δ′-LiAl3 (Pm-3m) by hybrid DFT (HSE06) -> volume per atom 16.2 A^3/atom
Ag7PbP3S12 (P21/c) by BLYP (remark: it relaxed far from the starting structure) -> volume per atom 25.7 A^3/atom; vs expt.: volume = 21.37 Å³/atom (293 K, diffraction)